DFT results

crystal; symmetry; case; method; remark; result; observed
CsI; Fm-3m; -; DFT-LDA; -; "isotropic Poisson ratio (VRH) 0.322; longitudinal wave velocity of the polycrystalline aggregate 2.271 km/s; shear sound speed (polycrystalline) 1.163 km/s; Debye temperature Θ_D from the average sound velocity 103.6 K"; "CsI (CsCl structure, Pm-3m): longitudinal speed of sound 2.212 km/s (polycrystal, derived from elastic constants and density, VRH average), Debye temperature 126.2 K (from elastic constants, near 0 K); CsI (CsCl type, Pm-3m): Poisson's ratio 0.26, transverse speed of sound 1.276 km/s (286 K, Hill average from single-crystal constants, ultrasonic pulse)"
h-scandium(III) nitride; P6_3/mmc; -; AM05; -; theoretical smallest direct gap 1.082 eV; ScN (rock-salt, Fm-3m): smallest direct gap 2.1 eV
TiTaO4; I-4m2; -; r²SCAN; doubtful: it includes the strain energy of another functional's geometry; formation enthalpy -3.1 eV/atom; -
CsGeBr3; Pm-3m; on the lattice of CsSnBr3; r²SCAN; -; theoretical energy band gap 1.4 eV; -
TaGe2; P6222; +1% uniaxial strain along [0001], other dimensions held; GGA-PBEsol; -; "density of electronic states g(E) within roughly 0.2 eV on either side of the Fermi level 0.379 states/eV per atom; energy difference ΔE with respect to the unstrained lattice 2.035 meV/atom; uniaxial stress (+ tensile, − compressive) 4.176 GPa"; -
beta-Si3N4; P63/m; +1% biaxial strain in the (11-20) plane; GFN1-xTB (tight binding); -; average electron effective mass 1.30 m0; Si3N4 (amorphous): electron mass 0.5 m_e (film, approximate value)
Fe2Pt3Ni3; P4mm; +1% uniaxial strain along [001]; AM05; -; net magnetic moment μ 1.1 μ_B/atom; -
MnFe2Al; I4/mmm; -; WC; -; largest atomic spin magnetic moment 2.122 μB; -
hafnium germanate (HfGeO4); C2/m; -; SevenNet-0+D3(BJ) (machine-learned potential); -; lowest zone-center optical phonon frequency (negative if imaginary) 81.13 cm-1; -
RuMoN2; P-3m1; -; GGA-PBEsol; -; "density of electronic states g(E) within roughly 0.2 eV on either side of the Fermi level 0.819 states/eV per atom; mean carrier speed at the Fermi energy 3.866 10⁵ m/s; Hill shear modulus 123.5 GPa; E_Hill 333.1 GPa; second-order elastic constant C11 450.4 GPa; second-order elastic constant C12 303.4 GPa"; -
Li3LaBi2; P-3m1; +2% biaxial strain in the (0001) plane; RPBE; without LO-TO splitting; highest-frequency Γ mode without LO–TO splitting 311 cm-1; -
rock-salt VC; Fm-3m; -; DFT-LDA; -; average volume per atom 9 Å3/atom; volume 9.14 Å³/atom (diffraction)